{"compound": "AuPdTi", "space_group": "I4mm", "method": "MS0", "average volume per atom [Å³ per atom]": 15.7}
{"compound": "Ca3Lu2Rh6Y", "space_group": "Cmmm", "method": "PBEsol", "N(E) within ~0.4 eV of EF [states/eV per atom]": 0.381, "Hill shear modulus [GPa]": 42.51, "E_VRH [GPa]": 111.1, "max. Γ phonon freq. (computed cell) [cm^-1]": 243.1, "mixing energy relative to CaYRh2 and CaLuRh2 in the P4/mmm structure [meV atom⁻¹]": 1.191, "Poisson's ratio (Voigt–Reuss–Hill average)": 0.307}
{"compound": "Al3Ti", "space_group": "Pmmm", "method": "HISS", "remark": "doubtful", "average vF [10⁵ m/s]": 5.952}
{"compound": "BaNOY", "space_group": "P4/mmm", "method": "PBEsol", "elastic stiffness coefficient c44 [GPa]": 56.96, "Poisson's ratio (Voigt–Reuss–Hill average)": 0.250, "longitudinal sound velocity vl (polycrystalline) [km/s]": 5.752, "S-wave velocity of the polycrystalline material [km/s]": 3.319, "Debye temperature ΘD from the average sound velocity [K]": 420.5}
{"compound": "SrPtH4", "space_group": "Immm", "method": "HSE06", "calculated energy band gap [eV]": 2.43}
{"compound": "orthorhombic S2Si", "expt.": "volume = 24.96 Å³/atom (diffraction)", "method": "rVV10", "average volume per atom [Å³ per atom]": 24.4}
{"compound": "CaRhZn5", "space_group": "P4/mmm", "method": "HSE06", "remark": "without LO-TO splitting", "top zone-centre optical mode [cm^-1]": 232}
{"compound": "Br4HgV", "space_group": "C2/m", "method": "r²SCAN+rVV10", "remark": "not the ground state", "calculated energy band gap [eV]": 0.44}
{"compound": "AlGa3O8Ti", "space_group": "Cm", "method": "r2SCAN", "calculated energy band gap [eV]": 3.00}
{"compound": "In3P2Sb", "space_group": "Imm2", "system": "in the In3P2As lattice", "method": "HSE06", "calculated energy band gap [eV]": 1.00}
{"compound": "CdGe2MgP4", "space_group": "I-4", "method": "PBEsol", "remark": "doubtful: two programs disagree under PBEsol", "me* [m_0]": 0.19}
{"compound": "CrB-type SiY", "space_group": "Cmcm", "system": "uniaxial strain ε = +1.6% along [100]", "method": "HSE06", "average volume per atom [Å³ per atom]": 21.7}
{"compound": "RuCu8", "space_group": "I4/mmm", "method": "HISS", "calculated energy band gap [eV]": 0.00}
{"compound": "NbTaW6", "space_group": "P4/mmm", "method": "mBEEF", "remark": "doubtful: the k-mesh, or the interpolation on it, may be too coarse", "N(E) within ~0.2 eV of EF [states/eV per atom]": 0.366}
{"compound": "Pb3S2Se4Sn3", "space_group": "P1", "method": "HSE06", "calculated energy band gap [eV]": 0.73}
{"compound": "MnCuAl", "space_group": "P4/nmm", "method": "SevenNet-0 (machine-learned potential)", "Hill shear modulus [GPa]": 68.33, "E_VRH [GPa]": 182.1, "elastic stiffness coefficient c11 [GPa]": 251.4, "elastic stiffness coefficient c12 [GPa]": 148.7, "elastic stiffness coefficient c13 [GPa]": 158.8, "elastic stiffness coefficient c33 [GPa]": 205.2}